Calculated properties

| compound | symmetry | system | experiment | method | remark | result |
|---|---|---|---|---|---|---|
| c-silicon | - | - | smallest direct gap 3.29 eV (at 300 K, by electroreflectance, on a single crystal) | r²SCAN+rVV10 | - | calculated direct band gap 2.750 eV |
| aluminum nitride | #187 | - | AlN (P63mc): volume 10.43 Å³/atom (diffraction) | GGA-PBEsol | - | atomic volume 8.9 Å3/atom |
| SrTiO3 | P4mm | - | SrTiO3 (Pm-3m): volume 11.85 Å³/atom (diffraction) | GGA-PBEsol | - | atomic volume 11.8 Å3/atom |
| cubic cesium tin bromide | #221 | - | - | HSE06 hybrid DFT | - | calculated direct band gap 1.254 eV |
| PbMgCdSn2S5 | #42 | I4mm order with 40% unlike pairs | - | GGA-PBE | - | atomic volume 23.6 Å3/atom |
| GeSi5 | #51 | - | - | r2SCAN meta-GGA | - | distance from Si to its farthest first-shell neighbor 2.398 Å |
| Al4PAsSb2 | #160 | - | - | PBE+D3(BJ) | doubtful | average electron effective mass 0.19 m_0 |
| Ba2ZrTiO6 | #25 | +2% biaxial strain in the (001) plane | - | PET-MAD-S 1.6 (machine-learned potential) | - | atomic volume 14.3 Å3/atom |
| orthorhombic MgSiN2 | Pna21 | - | - | GLLB-SC | - | harmonic average of the effective mass of holes over crystal directions 1.521 m_0 |
| Al4P2AsSb | #8 | -3% uniaxial strain along [010] | - | PBE0@PBE | - | calculated VBM–CBM gap 1.71 eV |
| niobium | #225 | - | Nb (Im-3m): volume 18.07 Å³/atom (diffraction) | GFN1-xTB (tight binding) | - | atomic volume 19.2 Å3/atom |
| TaV3O8 | #38 | -0.5% uniaxial strain along [010] | - | GGA-PBEsol | - | average DOS within approximately ±0.4 eV of the Fermi level 0.404 states/eV per atom; electron spin polarization in an energy window around EF 79.70 %; largest on-site spin moment 1.615 Bohr magnetons; strain energy 0.152 meV atom⁻¹; longitudinal stress in uniaxial tension (+) or compression (−) -0.750 GPa |